Relaxed structures from a DFT study of Be on Bi's site in SrBi2Ta2O9 (Cmc21)

They can include metastable forms and reference structures, such as a clean host or a free molecule. Learned potentials proposed many of the starting structures, and made any amorphous part.

A periodic cell (BeBi15O72Sr8Ta16, charge +3), relaxed in r2SCAN with forces of up to 0.44 eV/Å left:
112
Lattice="0 0 -11.1166 0 11.1055 -5.5583 12.5713 -2.7764 0" pbc="T T T"
O 10.352 8.449 -15.539
O 1.718 8.353 -15.394
O 6.307 8.395 -15.103
O 12.504 3.963 -14.111
Ta 10.515 4.213 -13.986
Ta 2.101 6.969 -13.986
O 3.943 7.35 -13.988
Sr 0 9.762 -13.992
O 8.545 4.223 -13.934
Bi 7.497 6.685 -13.616
Bi 4.881 9.498 -13.512
Bi 5.009 3.794 -13.248
O 10.534 2.657 -12.756
O 10.471 8.228 -12.741
O 1.77 2.768 -12.613
O 1.964 5.546 -12.646
O 10.776 5.487 -12.558
O 1.617 8.31 -12.629
O 6.248 8.159 -12.403
O 6.407 2.4 -12.34
O 6.289 5.426 -12.317
O 3.885 9.34 -11.469
O 3.968 4.009 -11.305
O 12.53 7.173 -11.253
Sr 0.01 1.44 -11.156
Ta 10.386 1.444 -11.173
O 8.485 1.451 -11.213
O 12.518 1.518 -11.221
Sr 12.561 4.134 -11.183
Ta 2.1 4.17 -11.188
O 8.58 6.72 -11.219
Ta 10.465 6.965 -11.184
Ta 2.035 9.707 -11.219
Bi 5.012 6.98 -10.858
Be 6.849 1.659 -10.805
Bi 7.775 4.502 -10.699
Bi 7.676 -1.361 -10.536
O 6.481 0.294 -10.012
O 10.502 2.931 -9.943
O 2.077 5.601 -9.858
O 10.463 8.465 -9.949
O 2.139 0.032 -9.84
O 10.677 0.096 -9.797
O 1.806 2.803 -9.803
O 10.853 5.636 -9.796
O 1.703 8.358 -9.837
O 6.607 2.86 -9.687
O 6.164 8.448 -9.725
O 6.287 5.646 -9.595
O 12.485 -1.577 -8.575
O 8.537 -1.128 -8.505
O 8.635 4.636 -8.496
O 0.007 6.721 -8.479
O 3.924 7.424 -8.464
Ta 10.51 -1.383 -8.415
Ta 2.211 1.427 -8.409
Sr 12.547 1.38 -8.434
Bi 5.149 3.822 -8.36
Ta 10.492 4.218 -8.396
Ta 2.031 6.966 -8.395
Sr 0.017 9.75 -8.401
O 4.002 1.735 -8.146
Bi 7.564 6.828 -7.981
Bi 4.877 9.319 -8.023
Bi 7.592 1.138 -7.941
O 10.471 2.691 -7.187
O 10.491 8.201 -7.211
O 1.969 -0.011 -7.098
O 1.631 2.764 -7.055
O 2.098 5.524 -7.072
O 10.827 -0.074 -7.019
O 10.905 5.487 -6.996
O 1.638 8.321 -7.049
O 6.335 2.73 -6.854
O 6.27 -0.187 -6.78
O 6.212 5.472 -6.849
O 6.246 8.238 -6.788
O 8.594 1.032 -5.864
O 8.59 6.603 -5.87
O 3.906 9.286 -5.875
Sr 0.003 1.388 -5.662
Ta 10.43 1.401 -5.658
O 12.537 1.598 -5.655
O 3.914 3.658 -5.672
Ta 10.461 6.972 -5.664
Ta 2.062 4.134 -5.645
Sr 0.003 6.935 -5.615
O 12.527 7.192 -5.618
Ta 2.098 9.742 -5.633
Bi 7.545 -1.496 -5.462
Bi 4.96 1.774 -5.356
Bi 7.524 4.409 -5.419
Bi 5.048 7.058 -5.259
O 10.377 2.859 -4.391
O 2.033 0.03 -4.303
O 1.657 2.773 -4.257
O 2.098 5.572 -4.301
O 10.697 0.08 -4.201
O 10.7 5.632 -4.224
O 6.397 2.839 -4.09
O 6.316 5.654 -4.085
O 6.903 0.025 -3.768
O 8.433 -1.565 -3.001
O 3.984 1.727 -3.031
O 12.488 -1.525 -2.861
Ta 10.583 -1.365 -2.853
Ta 2.173 1.419 -2.872
Sr 12.569 1.42 -2.834
Bi 7.931 2.009 -2.717
O 7.412 -0.67 -2.55
O 2.007 -0.024 -1.548
O 10.567 -0.079 -1.427

A periodic cell (BeBi15O72Sr8Ta16, charge +2, atomic moments summing to 0.9 μB), relaxed in r2SCAN with forces of up to 0.32 eV/Å left:
112
Lattice="0 0 -11.1166 0 11.1055 -5.5583 12.5713 -2.7764 0" pbc="T T T"
O 10.44 8.401 -15.519
O 1.719 8.359 -15.399
O 6.298 8.551 -15.202
O 0.031 6.672 -14.084
O 3.961 7.369 -14.106
Ta 10.465 4.174 -13.986
O 8.627 4.57 -14.01
Ta 2.087 6.936 -13.992
Sr 0.015 9.73 -14.004
Bi 7.565 6.775 -13.569
Bi 4.964 9.477 -13.424
O 10.503 2.672 -12.738
O 2.186 5.448 -12.721
O 10.392 8.22 -12.739
O 1.703 2.701 -12.622
O 10.914 5.479 -12.608
O 1.687 8.253 -12.608
O 6.114 2.664 -12.413
O 6.311 5.443 -12.382
O 6.271 8.177 -12.329
O 3.956 9.326 -11.374
O 8.634 0.972 -11.338
O 3.97 3.592 -11.288
O 0.07 4.361 -11.268
O 8.633 6.465 -11.329
O 12.543 7.17 -11.274
Ta 10.467 1.346 -11.223
Sr 0.021 1.367 -11.167
Be 5.179 2.634 -11.176
Ta 2.122 4.115 -11.212
Sr 0.013 6.886 -11.196
Ta 10.549 6.934 -11.229
Ta 2.095 9.689 -11.223
Bi 7.683 -1.615 -11.049
Bi 7.738 4.528 -10.879
Bi 5.042 7.03 -10.724
O 5.646 1.485 -10.042
O 10.481 2.837 -9.973
O 10.425 8.396 -9.966
O 2.141 0.044 -9.903
O 2.174 5.592 -9.946
O 10.88 0.041 -9.841
O 1.746 2.789 -9.803
O 10.875 5.59 -9.843
O 1.701 8.345 -9.849
O 6.119 2.744 -9.734
O 6.322 5.563 -9.624
O 6.29 8.36 -9.532
O 8.598 -0.96 -8.588
O 8.635 4.543 -8.62
O 12.521 -1.643 -8.497
O 12.567 3.902 -8.515
Sr 0 4.147 -8.454
Ta 10.499 4.155 -8.452
O 3.969 7.307 -8.514
Ta 10.453 -1.375 -8.443
Ta 2.132 1.4 -8.41
Ta 2.116 6.949 -8.435
Sr 0.017 9.705 -8.403
O 3.905 1.788 -8.106
Bi 7.55 6.641 -8.012
Bi 5.009 9.521 -7.917
Bi 7.707 1.139 -7.767
Bi 4.917 3.896 -7.782
O 2.026 -0.116 -7.153
O 10.413 2.666 -7.201
O 2.107 5.453 -7.176
O 10.489 8.232 -7.18
O 1.699 8.265 -7.065
O 10.846 -0.057 -7.047
O 1.597 2.735 -7.036
O 10.843 5.476 -7.047
O 6.304 -0.142 -6.79
O 6.261 5.427 -6.751
O 6.339 8.174 -6.773
O 6.375 2.69 -6.749
O 8.614 1.022 -5.824
O 3.933 3.775 -5.803
O 8.602 6.652 -5.764
O 3.942 9.249 -5.81
Sr 12.56 -1.412 -5.659
O 12.538 1.671 -5.722
Ta 2.048 4.137 -5.666
Ta 10.478 6.916 -5.658
O 0.011 9.936 -5.723
Ta 10.526 1.39 -5.645
Sr 0.017 6.969 -5.636
Ta 2.112 9.716 -5.646
Bi 5.043 1.486 -5.176
Bi 7.535 4.328 -5.213
Bi 4.971 7.153 -5.174
Bi 7.547 -1.285 -5.08
O 2.11 0.031 -4.383
O 10.419 2.859 -4.396
O 2.138 5.605 -4.386
O 10.848 0.051 -4.276
O 1.665 2.819 -4.29
O 10.86 5.586 -4.274
O 6.258 0.056 -3.955
O 6.269 2.923 -4.049
O 6.282 5.678 -3.988
O 3.928 1.789 -3.11
O 0 1.126 -2.991
Ta 10.497 -1.394 -2.875
O 8.626 -1.048 -2.943
Ta 2.1 1.39 -2.886
Sr 0.011 4.157 -2.828
Bi 5.033 4.039 -2.58
Bi 7.49 1.171 -2.227
O 2.126 -0.088 -1.611
O 10.901 -0.076 -1.492
O 6.369 -0.289 -1.112

A periodic cell (BeBi15O72Sr8Ta16, charge +3), relaxed in HSE06 with forces of up to 0.19 eV/Å left:
112
Lattice="0 0 -11.1166 0 11.1055 -5.5583 12.5713 -2.7764 0" pbc="T T T"
O 10.522 8.376 -15.496
O 1.711 8.35 -15.434
O 6.285 8.55 -15.227
O 3.943 7.331 -14.157
O 8.663 4.528 -14.086
O 0.033 6.69 -14.102
Ta 10.499 4.158 -14.004
Ta 2.076 6.944 -14.007
Sr 12.566 6.911 -14.026
Bi 5.049 4.075 -13.609
Bi 7.552 6.793 -13.524
Bi 4.993 9.495 -13.369
O 1.722 2.72 -12.656
O 10.531 2.699 -12.721
O 2.147 5.466 -12.734
O 10.908 5.495 -12.654
O 10.433 8.25 -12.74
O 1.698 8.264 -12.641
O 6.383 5.402 -12.391
O 6.253 8.145 -12.353
O 6.051 2.656 -12.304
O 3.949 9.327 -11.378
O 8.663 1.02 -11.334
Sr 0 1.369 -11.255
O 3.959 3.71 -11.312
O 0.061 4.356 -11.285
O 8.667 6.445 -11.312
O 12.557 7.181 -11.315
Ta 10.492 1.355 -11.226
Ta 2.088 4.14 -11.231
Sr 0.02 6.896 -11.226
Ta 10.575 6.946 -11.245
Ta 2.099 9.697 -11.237
Bi 7.647 -1.678 -11.059
Be 5.104 2.723 -11.103
Bi 7.775 4.568 -10.816
Bi 5.044 7.059 -10.656
O 10.516 2.816 -9.957
O 2.139 5.587 -9.954
O 10.464 8.37 -9.952
O 2.148 0.027 -9.937
O 10.902 0.004 -9.866
O 1.752 2.768 -9.859
O 10.917 5.578 -9.886
O 1.706 8.346 -9.883
O 5.668 2.32 -9.687
O 6.344 5.563 -9.608
O 6.279 8.391 -9.546
O 4.89 1.217 -9.264
O 8.591 -1.031 -8.595
O 8.683 4.572 -8.62
Ta 10.381 -1.364 -8.469
O 0.047 1.121 -8.504
Ta 1.948 1.344 -8.474
Sr 0.016 4.17 -8.464
Ta 10.542 4.172 -8.467
O 0.014 6.692 -8.545
Ta 2.101 6.952 -8.456
O 3.955 7.309 -8.546
Sr 0.029 9.73 -8.441
O 4.011 1.691 -8.273
Bi 7.607 6.651 -7.949
Bi 5.007 9.513 -7.863
Bi 7.609 1.203 -7.748
Bi 5.009 4.038 -7.738
O 2.076 -0.117 -7.181
O 10.498 2.716 -7.191
O 2.093 5.477 -7.187
O 10.548 8.282 -7.166
O 10.876 -0.059 -7.109
O 1.774 2.705 -7.093
O 10.882 5.516 -7.09
O 1.686 8.274 -7.1
O 6.312 -0.14 -6.786
O 6.382 2.723 -6.769
O 6.347 8.18 -6.786
O 6.333 5.443 -6.75
O 8.646 1.084 -5.892
O 3.968 3.864 -5.806
O 0.005 4.37 -5.787
O 8.652 6.705 -5.809
O 3.923 9.226 -5.842
Sr 0.008 1.389 -5.662
Ta 10.54 1.383 -5.688
Ta 2.087 4.152 -5.679
Sr 0.02 6.927 -5.67
Ta 10.531 6.922 -5.673
Ta 2.101 9.697 -5.679
O 0.032 9.943 -5.739
Bi 5.043 1.517 -5.053
Bi 7.561 4.34 -5.103
Bi 4.957 7.145 -5.097
Bi 7.534 -1.244 -5.002
O 2.105 0.028 -4.402
O 10.504 2.81 -4.397
O 2.102 5.592 -4.398
O 10.843 0.026 -4.331
O 1.71 2.81 -4.333
O 10.87 5.565 -4.324
O 6.26 2.967 -3.998
O 6.317 5.715 -3.971
O 6.271 0.096 -3.935
O 3.933 1.767 -3.102
O 0.022 1.162 -3.012
Ta 10.501 -1.379 -2.894
O 8.641 -1.069 -2.947
Ta 2.094 1.392 -2.897
Sr 0.017 4.161 -2.879
Bi 7.449 1.193 -2.092
O 2.117 -0.079 -1.629
O 10.901 -0.042 -1.535
O 6.371 -0.302 -1.054

A periodic cell (BeBi15O72Sr8Ta16, charge +2, net moment 1 μB), relaxed in HSE06 with forces of up to 0.22 eV/Å left:
112
Lattice="0 0 -11.1166 0 11.1055 -5.5583 12.5713 -2.7764 0" pbc="T T T"
O 10.546 8.361 -15.486
O 1.699 8.335 -15.434
O 6.241 8.57 -15.254
O 3.938 7.289 -14.177
O 8.66 4.525 -14.092
O 0.023 6.672 -14.091
Ta 10.486 4.14 -14.005
Ta 2.066 6.918 -14.019
Sr 12.554 6.882 -14.019
Bi 5.043 4.063 -13.617
Bi 7.579 6.718 -13.429
Bi 4.954 9.437 -13.37
O 10.534 2.693 -12.709
O 2.148 5.455 -12.724
O 10.896 5.492 -12.656
O 1.702 8.247 -12.653
O 10.456 8.258 -12.736
O 1.746 2.718 -12.645
O 6.351 5.354 -12.357
O 6.022 2.623 -12.325
O 6.258 8.124 -12.328
O 3.926 9.277 -11.362
O 0.02 9.957 -11.356
Sr 12.569 -1.415 -11.276
O 8.661 1.018 -11.321
O 0.067 4.34 -11.268
O 8.666 6.543 -11.341
Ta 10.522 6.93 -11.252
Ta 10.49 1.341 -11.225
O 3.975 3.731 -11.238
Ta 2.109 4.131 -11.224
Sr 0.015 6.884 -11.234
Ta 2.066 9.686 -11.234
Bi 7.633 -1.681 -11.053
Be 5.279 2.932 -10.992
Bi 7.698 4.403 -10.675
Bi 5.035 7.106 -10.668
O 2.117 0.021 -9.949
O 10.908 -0.017 -9.867
O 10.507 2.8 -9.944
O 2.13 5.582 -9.938
O 10.918 5.574 -9.895
O 1.693 8.338 -9.877
O 10.513 8.354 -9.933
O 1.766 2.757 -9.841
O 6.157 3.117 -9.749
O 6.4 5.742 -9.563
O 6.234 8.48 -9.559
O 4.903 0.848 -8.96
O 8.572 -1.076 -8.63
O 8.681 4.57 -8.603
O 0.004 6.686 -8.553
Ta 10.358 -1.377 -8.475
O 0.047 1.096 -8.479
Ta 1.911 1.318 -8.477
Sr 0.013 4.166 -8.453
Ta 10.547 4.168 -8.469
O 3.937 7.332 -8.525
Sr 0.011 9.734 -8.45
O 4.085 1.666 -8.371
Ta 2.098 6.943 -8.45
Bi 5.153 4.073 -7.986
Bi 7.65 6.733 -7.982
Bi 4.996 9.539 -7.875
Bi 7.51 1.203 -7.812
O 2.165 -0.119 -7.201
O 10.506 2.731 -7.182
O 2.069 5.474 -7.169
O 10.54 8.276 -7.152
O 10.853 -0.069 -7.122
O 1.787 2.692 -7.1
O 10.879 5.517 -7.094
O 1.654 8.265 -7.098
O 6.288 -0.183 -6.78
O 6.357 2.723 -6.823
O 6.406 5.435 -6.831
O 6.337 8.175 -6.812
O 8.623 1.094 -5.961
O 12.528 1.559 -5.785
O 8.655 6.698 -5.765
O 3.902 9.207 -5.849
Ta 10.516 1.374 -5.701
O 3.961 3.819 -5.716
Ta 2.14 4.121 -5.687
Sr 0.017 6.885 -5.672
Ta 10.529 6.909 -5.666
Ta 2.087 9.682 -5.687
O 0.027 9.94 -5.746
Sr 12.544 -1.386 -5.649
Bi 5.006 1.596 -5.077
Bi 7.553 4.368 -5.142
Bi 4.963 7.124 -5.112
Bi 7.495 -1.187 -5.045
O 2.095 0.022 -4.404
O 10.475 2.792 -4.386
O 2.065 5.572 -4.394
O 10.787 0.006 -4.331
O 1.674 2.793 -4.333
O 10.882 5.543 -4.324
O 6.262 2.976 -4.011
O 6.303 5.694 -3.99
O 6.271 0.152 -3.936
O 3.916 1.775 -3.136
O 0.024 1.171 -2.983
Ta 10.468 -1.389 -2.893
O 8.623 -1.104 -2.909
Ta 2.082 1.388 -2.902
Sr 0.012 4.141 -2.897
Bi 7.422 1.2 -2.109
O 2.117 -0.091 -1.637
O 10.895 -0.045 -1.535
O 6.367 -0.303 -1.055

A periodic cell (BeBi15O72Sr8Ta16, charge +1), relaxed in HSE06 with forces of up to 0.21 eV/Å left:
112
Lattice="0 0 -11.1166 0 11.1055 -5.5583 12.5713 -2.7764 0" pbc="T T T"
O 10.392 8.439 -15.572
O 1.665 8.373 -15.421
O 6.294 8.541 -15.157
O 12.56 3.941 -14.119
O 3.905 7.358 -14.099
Ta 10.477 4.204 -13.985
O 8.636 4.561 -14.026
Ta 2.061 6.955 -14.012
Sr 0.002 9.745 -13.993
Bi 7.562 6.684 -13.463
Bi 4.964 9.474 -13.375
Bi 5.013 3.917 -13.299
O 10.518 2.71 -12.756
O 10.391 8.242 -12.766
O 2.04 5.516 -12.715
O 1.718 2.751 -12.627
O 10.894 5.515 -12.619
O 1.655 8.296 -12.642
O 6.292 2.552 -12.257
O 6.316 5.402 -12.288
O 6.203 8.114 -12.331
O 8.664 1.027 -11.434
O 3.89 9.357 -11.399
O 3.935 3.966 -11.349
O 0 4.395 -11.277
O 8.642 6.518 -11.294
O 12.534 7.204 -11.298
Sr 0.008 1.41 -11.186
Ta 10.484 1.391 -11.225
Sr 12.568 4.146 -11.218
Ta 2.096 4.169 -11.206
Ta 10.486 6.947 -11.216
Ta 2.041 9.712 -11.231
O 6.151 0.275 -10.919
Be 6.168 1.879 -10.853
Bi 7.737 -1.43 -10.697
Bi 5.064 6.987 -10.739
Bi 7.682 4.391 -10.64
O 10.445 2.878 -9.978
O 10.451 8.43 -9.978
O 2.074 0.05 -9.904
O 10.845 0.077 -9.851
O 2.074 5.622 -9.914
O 1.658 8.371 -9.862
O 1.747 2.808 -9.832
O 10.88 5.615 -9.845
O 6.417 2.722 -9.613
O 6.306 5.6 -9.56
O 6.213 8.39 -9.575
O 8.585 -1.014 -8.729
O 8.646 4.571 -8.561
O 12.467 -1.618 -8.544
O 12.541 3.912 -8.52
O 3.883 7.385 -8.486
Ta 10.497 -1.376 -8.446
Ta 2.166 1.416 -8.436
Sr 12.562 1.381 -8.442
Ta 10.499 4.179 -8.44
Ta 2.035 6.963 -8.427
Sr 12.556 6.976 -8.428
O 3.946 1.735 -8.271
Bi 5.104 3.736 -8.077
Bi 7.515 6.703 -7.869
Bi 4.869 9.349 -7.93
Bi 7.694 1.21 -7.677
O 1.996 -0.049 -7.156
O 10.416 2.693 -7.204
O 10.478 8.251 -7.215
O 10.767 -0.052 -7.07
O 1.618 2.745 -7.083
O 2.061 5.506 -7.149
O 10.866 5.499 -7.059
O 1.61 8.304 -7.085
O 6.346 -0.184 -6.826
O 6.279 5.39 -6.757
O 6.229 8.18 -6.787
O 6.374 2.658 -6.746
O 3.854 9.247 -5.851
O 8.624 1.064 -5.756
O 12.508 1.645 -5.766
O 3.913 3.72 -5.795
O 8.618 6.644 -5.799
Sr 12.561 -1.382 -5.664
Ta 2.122 4.133 -5.684
Ta 10.478 6.941 -5.671
O 12.541 7.212 -5.728
Ta 2.056 9.73 -5.654
Ta 10.534 1.416 -5.634
Sr 12.569 4.172 -5.631
Bi 5.015 1.582 -5.051
Bi 7.475 4.349 -5.148
Bi 5.034 7.123 -5.115
Bi 7.506 -1.273 -5.026
O 2.077 0.048 -4.377
O 10.44 2.879 -4.401
O 2.092 5.595 -4.383
O 10.856 0.072 -4.284
O 1.651 2.823 -4.311
O 10.84 5.628 -4.285
O 6.296 2.881 -3.964
O 6.312 5.718 -3.974
O 6.304 0.1 -3.923
O 3.899 1.772 -3.069
O 12.563 -1.611 -2.986
O 8.636 -0.995 -2.983
Ta 10.491 -1.365 -2.877
Ta 2.061 1.41 -2.886
Sr 0.017 4.192 -2.849
Bi 7.603 1.257 -2.418
O 2.058 -0.048 -1.603
O 10.897 -0.055 -1.511
O 6.292 -0.098 -1.19

A periodic cell (BeBi15O72Sr8Ta16, charge -1), relaxed in HSE06 with forces of up to 0.21 eV/Å left:
112
Lattice="0 0 -11.1166 0 11.1055 -5.5583 12.5713 -2.7764 0" pbc="T T T"
O 1.651 8.356 -15.455
O 10.489 8.394 -15.529
O 6.203 8.531 -15.127
O 12.536 3.926 -14.135
O 8.647 4.553 -14.143
O 3.892 7.309 -14.135
Ta 10.491 4.181 -14.026
Ta 2.058 6.962 -14.037
Sr 12.57 6.975 -14.026
Bi 5.026 9.562 -13.469
Bi 5.002 3.956 -13.434
Bi 7.535 6.763 -13.434
O 10.458 2.706 -12.763
O 1.988 5.507 -12.759
O 10.51 8.254 -12.77
O 1.703 2.736 -12.656
O 10.888 5.5 -12.654
O 1.661 8.289 -12.667
O 6.352 2.764 -12.372
O 6.283 5.448 -12.314
O 6.242 8.198 -12.346
O 3.92 4.009 -11.428
O 8.652 6.609 -11.384
O 8.621 1.043 -11.347
O 12.53 1.609 -11.325
Ta 2.103 4.16 -11.261
Ta 10.481 6.927 -11.252
O 3.904 9.312 -11.336
Ta 2.073 9.704 -11.252
O 0.007 9.959 -11.338
Sr 12.569 -1.395 -11.238
Ta 10.48 1.384 -11.248
Sr 12.567 4.139 -11.226
Bi 7.407 -1.042 -10.702
Bi 7.345 4.152 -10.748
Bi 5.005 7.093 -10.705
O 2.005 0.015 -9.971
O 10.452 2.839 -9.977
O 2.032 5.607 -9.968
O 10.514 8.385 -9.979
O 10.863 0.035 -9.877
O 1.728 2.813 -9.889
O 10.872 5.587 -9.879
O 1.668 8.363 -9.88
O 6.252 8.416 -9.565
O 6.181 0.216 -9.484
Be 5.332 1.515 -9.51
O 6.14 2.858 -9.488
O 6.21 5.584 -9.541
O 3.99 1.569 -8.748
O 3.897 7.275 -8.597
Ta 10.473 -1.372 -8.471
O 8.653 -0.98 -8.499
O 0.042 1.176 -8.543
Ta 2.114 1.381 -8.513
O 12.555 3.901 -8.539
Sr 0.021 4.16 -8.467
Ta 10.45 4.176 -8.47
O 8.63 4.531 -8.516
Ta 2.058 6.943 -8.471
Sr 12.555 6.951 -8.465
Bi 5.067 4.05 -7.944
Bi 7.544 6.724 -7.933
Bi 5.037 9.533 -7.911
Bi 7.644 1.193 -7.782
O 2.118 -0.068 -7.203
O 10.456 2.685 -7.206
O 2.091 5.476 -7.187
O 10.471 8.255 -7.21
O 10.904 -0.055 -7.097
O 1.795 2.719 -7.12
O 10.883 5.496 -7.099
O 1.66 8.275 -7.106
O 6.319 -0.133 -6.763
O 6.258 2.64 -6.792
O 6.304 5.411 -6.798
O 6.262 8.178 -6.789
O 8.65 6.565 -5.853
O 8.666 0.991 -5.791
O 12.562 1.613 -5.799
O 12.549 7.18 -5.811
O 3.896 9.297 -5.808
Sr 0.02 1.369 -5.699
Ta 10.535 1.377 -5.686
O 3.942 3.814 -5.705
Ta 2.12 4.147 -5.684
Sr 12.56 4.147 -5.691
Ta 10.487 6.933 -5.701
Ta 2.073 9.699 -5.709
Bi 7.522 -1.237 -5.1
Bi 5.041 1.577 -5.146
Bi 7.539 4.353 -5.109
Bi 5.032 7.151 -5.129
O 2.085 0.062 -4.417
O 10.475 2.835 -4.421
O 2.061 5.606 -4.411
O 10.904 0.037 -4.319
O 1.661 2.81 -4.329
O 10.871 5.601 -4.327
O 6.274 0.106 -4.003
O 6.296 2.874 -4.027
O 6.324 5.715 -4.018
O 8.655 -1.069 -3.06
O 0.01 1.146 -2.97
O 3.917 1.777 -3.05
Ta 10.485 -1.378 -2.915
Ta 2.085 1.396 -2.912
Sr 0.003 4.177 -2.882
Bi 7.475 1.271 -2.33
O 2.103 -0.078 -1.647
O 10.858 -0.052 -1.539
O 6.309 -0.166 -1.28

A periodic cell (BeBi15O72Sr8Ta16, net moment 1 μB), relaxed in HSE06 with forces of up to 0.15 eV/Å left:
112
Lattice="0 0 -11.1166 0 11.1055 -5.5583 12.5713 -2.7764 0" pbc="T T T"
O 1.65 8.361 -15.47
O 10.483 8.393 -15.532
O 6.194 8.507 -15.129
O 12.529 3.952 -14.156
O 8.65 4.56 -14.154
O 3.882 7.319 -14.14
Ta 10.493 4.19 -14.033
Ta 2.045 6.979 -14.045
Sr 12.567 6.986 -14.034
Bi 5.012 9.549 -13.469
Bi 5.096 3.834 -13.407
Bi 7.521 6.759 -13.43
O 10.487 2.713 -12.759
O 1.941 5.543 -12.755
O 10.536 8.268 -12.77
O 1.65 2.751 -12.673
O 10.888 5.513 -12.661
O 1.661 8.319 -12.68
O 6.396 2.682 -12.332
O 6.274 5.388 -12.348
O 6.237 8.185 -12.342
O 3.906 3.992 -11.608
O 8.64 1.026 -11.358
O 8.643 6.628 -11.411
Ta 10.48 1.381 -11.255
O 12.569 1.615 -11.298
Ta 2.049 4.175 -11.285
Ta 10.475 6.934 -11.258
O 3.904 9.307 -11.336
O 0.01 9.967 -11.307
Sr 12.567 -1.4 -11.234
Sr 12.565 4.158 -11.238
Ta 2.075 9.713 -11.249
Bi 7.405 -1.083 -10.686
Bi 7.374 4.138 -10.684
Bi 4.978 7.105 -10.68
O 2.012 0.013 -9.965
O 10.46 2.833 -9.984
O 2.102 5.596 -9.973
O 10.494 8.39 -9.978
O 10.868 0.036 -9.888
O 1.785 2.818 -9.912
O 10.854 5.589 -9.889
O 1.675 8.362 -9.891
O 6.25 8.417 -9.555
O 6.182 0.195 -9.477
Be 5.34 1.496 -9.501
O 6.14 2.844 -9.471
O 6.205 5.589 -9.543
O 4.003 1.559 -8.725
O 0.049 1.195 -8.564
O 12.567 3.898 -8.566
O 3.899 7.293 -8.6
Ta 10.475 -1.366 -8.475
O 8.654 -0.978 -8.481
Ta 2.121 1.384 -8.514
Sr 0.025 4.154 -8.469
Ta 10.451 4.172 -8.479
O 8.624 4.498 -8.542
Ta 2.056 6.948 -8.474
Sr 12.547 6.944 -8.476
Bi 5.058 4.034 -7.911
Bi 7.516 6.736 -7.934
Bi 5.018 9.523 -7.908
Bi 7.641 1.173 -7.767
O 2.112 -0.046 -7.188
O 10.46 2.693 -7.208
O 2.096 5.492 -7.182
O 10.465 8.265 -7.209
O 10.907 -0.046 -7.107
O 1.797 2.737 -7.137
O 10.872 5.5 -7.114
O 1.66 8.289 -7.122
O 6.303 5.404 -6.794
O 6.248 8.163 -6.79
O 6.299 -0.137 -6.743
O 6.245 2.619 -6.741
O 8.668 0.981 -5.794
O 12.562 1.622 -5.798
O 8.639 6.544 -5.838
O 12.547 7.182 -5.817
O 3.891 9.285 -5.811
Sr 0.018 1.373 -5.718
Ta 10.535 1.381 -5.692
O 3.936 3.804 -5.709
Ta 2.113 4.154 -5.686
Sr 12.556 4.156 -5.699
Ta 10.483 6.937 -5.707
Ta 2.07 9.709 -5.717
Bi 5.02 1.568 -5.159
Bi 7.511 -1.244 -5.112
Bi 7.548 4.406 -5.109
Bi 4.986 7.149 -5.12
O 2.143 0.076 -4.405
O 10.472 2.831 -4.419
O 2.063 5.603 -4.403
O 10.906 0.034 -4.328
O 1.645 2.808 -4.346
O 10.861 5.606 -4.337
O 6.279 0.127 -4.009
O 6.248 2.912 -3.984
O 6.268 5.681 -3.999
O 8.657 -1.044 -3.045
O 0.019 1.131 -2.983
O 3.9 1.924 -3.002
Ta 10.488 -1.375 -2.924
Ta 2.053 1.414 -2.915
Sr 12.562 1.426 -2.915
Bi 7.532 1.184 -2.319
O 2.118 -0.05 -1.642
O 10.882 -0.039 -1.551
O 6.328 -0.204 -1.281
